## Ba<sub>2</sub>TiSnO<sub>6</sub> [Pmm2]
r2SCAN+rVV10 results
theoretical max. energy gap near E<sub>F</sub>: 2.366 eV
theoretical E<sub>gap</sub> (HOMO-LUMO): 2.366 eV

## Y<sub>2</sub>HfTiO<sub>7</sub> [Cm], neutral Li interstitial defect, relative to the pure elements, supercell of 33 atoms
MACE-MPA-0 (machine-learned potential) results
defect formation energy: -0.7 eV

## (010)-oriented ZnTiO<sub>3</sub> surface [Pna2<sub>1</sub>], d<sub>slab</sub> = 7.6 Å
DFT-PBE results
nearest-neighbor distance averaged over all atoms: 1.875 angstrom
vertical distance between the film's topmost and bottommost nuclei: 7.361 angstrom
closest atom–atom distance: 1.763 angstrom

## Fe<sub>3</sub>Co<sub>2</sub>Ni [Cmmm]
EAM (force field) results
remark: doubtful: it relaxed to a cell whose proportions differ from the given one's by over 8%
lowest zone-center optical phonon frequency (negative if imaginary): 62.59 cm^-1

## MgZnO<sub>2</sub> [R3m], Ni dopant on a Zn site, substitution level 1/7
HSE03 results
remark: doubtful
theoretical max. energy gap near E<sub>F</sub>: 2.618 eV
experiment: MgZnO2 (alloy, P63mc): band gap 4.5 eV (film)

## (10-10)-oriented CrPtTe<sub>4</sub> surface [P-3m1], d<sub>slab</sub> = 6.9 Å
PET-OMat-S (machine-learned potential) results
surface energy σ: 0.5 J/m2

## alpha-MgPd3 [I4/mmm]
DFT-PBE results
remark: doubtful
near-Fermi-level density of states (DOS, window half-width ≈ 0.4 eV): 0.715 states/eV per atom

## Ga2Al2Sb3As [P3m1]
DFT-PBEsol results
D<sub>calc</sub>: 4.826 g/cm³
nearest-neighbor distance averaged over all atoms: 2.576 angstrom
a: 4.244 angstrom
c lattice constant: 13.98 angstrom
average distance between Sb and its 4 nearest neighbours: 2.633 angstrom
average distance between As and its 4 nearest neighbours: 2.532 angstrom

## RhAsI [P3m1], sheet, 1L
DFT (r2SCAN) results
near-Fermi-level density of states (DOS, window half-width ≈ 0.2 eV): 0.644 states/eV per atom

## NbVO5 [Cm], Sn substituting for Nb, 1 in 4
r2SCAN+rVV10 results
substitution energy: 6.3 eV

## AlB<sub>3</sub>Sb<sub>4</sub> [P-43m]
DFT-PBEsol results
BSb–AlSb mixing energy (F-43m endmembers as reference): 178.1 meV per atom

## RuCoAl2 [R-3m]
LDA+SOC results
near-Fermi-level density of states (DOS, window half-width ≈ 0.4 eV): 0.687 states/eV per atom

## BaSr<sub>2</sub>Cl<sub>6</sub> [P-6]
PBE+D4 results
highest Γ-point phonon frequency of the simulation cell: 232.7 cm^-1
BaCl<sub>2</sub>–SrCl<sub>2</sub> mixing energy (P-62m endmembers as reference): -8.602 meV per atom

## Zr2SnSiO8 [I-4m2], Ga substituting for Si, 1 in 4
DFT-PBE results
total magnetization of the cell: 0.925 Bohr magnetons
max. atomic spin moment m<sub>s</sub>: 0.091 Bohr magnetons

## CsKPdBr<sub>4</sub> [Pmmm]
DFT-PBE results
remark: doubtful
hole effective mass (harmonic mean over directions): 3.415 m0

## GeSi3O8 [Cmmm], Al substituting for Ge, 1 in 4
DFT-PBE results
substitution energy: -2.5 eV